Calculated properties

Within RPBE//rev-vdW-DF2, NiAs-type vanadium monophosphide (remark: not checked against measurements) is found to have a formation energy (from solid V and black phosphorus) of -0.8 eV/atom. Ta5N6 (P63/mcm) was studied in RPBE//rev-vdW-DF2 (remark: not checked against measurements), where its formation energy equals -0.9 eV/atom. Within r2SCAN+rVV10//rev-vdW-DF2, hexaboron monoxide (R-3m) (remark: not checked against measurements) is found to have a formation energy (from α-boron and O₂ gas) of -0.8 eV/atom. Within rev-vdW-DF2, Hf₂Zn (I4/mmm) (remark: not checked against measurements) is found to have a formation energy of -0.2 eV/atom. In the lab, CoSi (P213) shows a formation enthalpy of -95 kJ/mol (give or take 0.021, at 298 K, by Knudsen effusion mass spectrometry). Within optB88-vdW//rev-vdW-DF2, B20 cobalt monosilicide is found to have a formation energy of -0.5 eV/atom. In the lab, Al3Ti (I4/mmm) shows a formation enthalpy of -148 kJ/mol (at 298 K, by direct reaction calorimetry). D022 titanium trialuminide was studied in optB88-vdW//rev-vdW-DF2 in VASP, where its formation energy equals -0.4 eV/atom. HfZn₂₂ (Fd-3m) was studied in optB88-vdW//rev-vdW-DF2 (remark: not checked against measurements), where its formation energy equals 0.0 eV/atom. Al₃Pd₅ (Pbam) was studied in optB88-vdW//rev-vdW-DF2 (remark: counts from a falsely ferromagnetic state of an element), where its formation energy equals -0.8 eV/atom. PdBr2 (C2/c) was studied in RPBE//rev-vdW-DF2 (remark: not checked against measurements; counts from a falsely ferromagnetic state of an element; has imaginary modes), where its formation energy (from solid Pd and Br₂ gas) equals -0.3 eV/atom. In experiments on WSi2 (I4/mmm), the formation enthalpy is -22.2 kcal/mol (298 K). α-tungsten silicide was studied in rev-vdW-DF2, where its formation energy equals -0.3 eV/atom. In the lab, TiCl3 (phase not stated) shows a formation enthalpy of -172.3 kcal/mol (298 K, reduction equilibria). β-TiCl3 (P63/mcm) was studied in optB88-vdW//rev-vdW-DF2 (remark: not checked against measurements; has imaginary modes; open d shells are described poorly without a U), where its formation energy equals -1.9 eV/atom. When Pd2Si (P-62m) is measured, the formation enthalpy is -240.2 kJ/mol, or -0.8297 eV/atom. Pd2Si (P-62m) was studied in RPBE//rev-vdW-DF2 (remark: counts from a falsely ferromagnetic state of an element), where its formation energy equals -0.7 eV/atom. molybdenum monophosphide (P-6m2) was studied in r2SCAN+rVV10//rev-vdW-DF2 (remark: not checked against measurements), where its formation energy (from solid Mo and black phosphorus) equals -0.7 eV/atom. Measurements on Al3Zr2 (Fdd2) find a formation enthalpy of -298 kJ/mol (orthorhombic Al3Zr2 type (oF40), 298 K, solution calorimetry in liquid Al). Within r2SCAN+rVV10//rev-vdW-DF2, Al₃Zr₂ (Fdd2) is found to have a formation energy of -0.6 eV/atom. aluminum triiodide (P2₁/c) was studied in rev-vdW-DF2 (remark: not checked against measurements), where its formation energy (from solid Al and I₂ gas) equals -1.0 eV/atom. Within rev-vdW-DF2, Ru₂Si (Pnma) is found to have a formation energy of -0.4 eV/atom. zirconium(IV) iodide (C2/c) was studied in RPBE//rev-vdW-DF2 (remark: not checked against measurements; has imaginary modes), where its formation energy (from solid Zr and I₂ gas) equals -0.9 eV/atom. When AlB2 (P6/mmm) is measured, the formation enthalpy is -67 kJ/mol (hexagonal). Within optB88-vdW//rev-vdW-DF2, aluminium diboride (P6/mmm) (remark: not checked against measurements) is found to have a formation energy of 0.0 eV/atom. Within RPBE//rev-vdW-DF2, Cl₁₂Sc₇ (R-3) (remark: not checked against measurements; has imaginary modes; open d shells are described poorly without a U) is found to have a formation energy of -1.7 eV/atom. C49 hafnium disilicide (Cmcm) was studied in optB88-vdW//rev-vdW-DF2, where its formation energy equals -0.5 eV/atom. Experimentally, ZrH2 (I4/mmm) has a formation enthalpy of -169 kJ/mol (single crystal, 298 K). epsilon-zirconium(II) hydride (I4/mmm) was studied in rev-vdW-DF2 (remark: not checked against measurements), where its formation energy equals -0.6 eV/atom. Experiment gives HfSi (Pnma) a formation enthalpy of -34 kcal/mol (298 K, listed as formation energy). FeB-type hafnium monosilicide (Pnma) was studied in optB88-vdW//rev-vdW-DF2, where its formation energy equals -0.7 eV/atom. palladium(IV) oxide (P4₂/mnm) was studied in RPBE//rev-vdW-DF2 (remark: not checked against measurements; counts from a falsely ferromagnetic state of an element; has imaginary modes; open d shells are described poorly without a U), where its formation energy equals -0.1 eV/atom. Measurements on Sc2O3 (Ia-3) find a formation enthalpy of -1908 kJ/mol. cubic scandium(III) oxide was studied in optB88-vdW//rev-vdW-DF2 (remark: not checked against measurements), where its formation energy equals -3.9 eV/atom. molybdenum trichloride oxide (P2₁/c) was studied in rev-vdW-DF2 (remark: not checked against measurements; has imaginary modes; open d shells are described poorly without a U), where its formation energy (from solid Mo and O₂ gas and Cl₂ gas) equals -1.3 eV/atom. Measurements on Zr5Al3 (I4/mcm) find a formation enthalpy of -384 kJ/mol (Knudsen effusion). Within rev-vdW-DF2, Zr5Al3 (I4/mcm) is found to have a formation energy of -0.4 eV/atom. MoC (P-6m2) was studied in optB86b-vdW on r2SCAN geometries, where its formation energy (against diamond) equals -0.2 eV/atom. Within RPBE//rev-vdW-DF2, skutterudite nickel triphosphide (remark: not checked against measurements) is found to have a formation energy (from solid Ni and black phosphorus) of -0.3 eV/atom. Within optB88-vdW//rev-vdW-DF2, NbP2 (C2/m) (remark: not checked against measurements) is found to have a formation energy (from solid Nb and black phosphorus) of -0.7 eV/atom. Measurements on Ti2N (P42/mnm) find a formation enthalpy of -397.4 kJ/mol (handbook value quoted as experimental). Within PBEsol on rescaled r2SCAN geometries, dititanium nitride (P4₂/mnm) is found to have a formation energy of -1.5 eV/atom. Ru₄Si₃ (Pnma) was studied in r2SCAN+rVV10//rev-vdW-DF2, where its formation energy equals -0.6 eV/atom. When V5O9 (P-1) is measured, the formation enthalpy is -3393 kJ/mol, or -2.512 eV/atom (powder, 298.15 K, combustion calorimetry). Within rev-vdW-DF2, Magnéli phase V5O9 (P-1) (remark: not checked against measurements; open d shells are described poorly without a U) is found to have a formation energy of -2.5 eV/atom.